First-principles data

At the Stillinger-Weber (force field) level, HgZnSe2 (space group R3m) (+2% biaxial strain in the (0001) plane) shows a volume of 26 Å³/atom.
According to GGA-PBE, ScAl2N3 (space group Cm) (remark: doubtful) has a hole mass (harmonic mean over directions) of 3.175 m_e.
At the GGA-PBEsol level, GeSi$_2$O$_6$ (space group C222, no. 21) ((001) in-plane biaxial strain of +1.5%) (remark: doubtful: the differences between the cells may be largely numerical noise or rounding) shows a mean electron mass of 0.53 m_e.
According to HSE06@PBE, La2NF2Br (space group P-6m2) (remark: doubtful) has a computed band gap of 4.8 eV.
At the WC level, Sr$_2$PdO$_3$ (space group Immm, no. 71) (uniaxial strain ε = +1% along [001]) (remark: without LO-TO splitting) shows a top optical phonon of 664 cm-1.
At the LDA level, BaSrHf2O6 (space group P4/mmm) shows a volume of 14 Å³/atom.
According to PET-MAD-S 1.6 (machine-learned potential), ZnTiCl$_6$ (space group R-3, no. 148) has a lowest optical phonon at the zone centre (negative if imaginary) of 28.15 cm⁻¹.
According to GGA-PBEsol, In$_2$GaAl$_3$P$_6$ (space group P-4m2, no. 115) (-3% biaxial (110) strain at constant perpendicular cell length) has a hole mass (harmonic mean over directions) of 0.273 m_e, an energy relative to the unstrained cell of 23.29 meV/atom and a mean in-plane stress, positive in tension of -6.044 GPa.
When unstrained Si2N2O (Cmc21) is measured, the volume is 11.70 Å³/atom (diffraction). At the LDA level, Si2N2O (space group Cmc21) (-3% biaxial strain in the (001) plane) shows a volume of 11 Å³/atom.
At the LDA+U level, V$_2$WMoO$_8$ (space group P-6m2, no. 187) shows a net moment of 0.2 μB/atom.
As measured, ThZn2 (P6/mmm) has a volume of 21.23 Å³/atom (diffraction). According to r²SCAN, ThZn$_2$ (space group P6/mmm, no. 191) has a volume of 21 Å³/atom.
According to HSE06@PBE, a 2D form of Mo$_2$SeTe$_3$ has a computed smallest direct gap of 1.573 eV.
According to HSE06@PBE, InGa$_3$Se$_3$S (space group P3m1, no. 156) ((0001) in-plane biaxial strain of -1.6%) has a computed band gap of 1.8 eV.
According to GGA-PBEsol, In$_2$Sb$_2$PAs$_3$ (space group Pmm2, no. 25) has a density of states within about 0.2 eV of the Fermi level of 0.280 states/eV per atom.
According to HSE06@PBE, soda ash (space group C2/m, no. 12) ((010) in-plane biaxial strain of +2%) has a computed band gap of 5.9 eV.
Experiment gives MnGa4 (Im-3m) a = 5.596 Å (cubic PtHg4 type, 300 K, powder X-ray diffraction). According to GGA-PBE, MnGa$_4$ (space group Im-3m, no. 229) has a lattice constant a of 5.617 Å, a density of 6.257 g/cm³ and a mean distance to the nearest neighbour of 2.432 Å.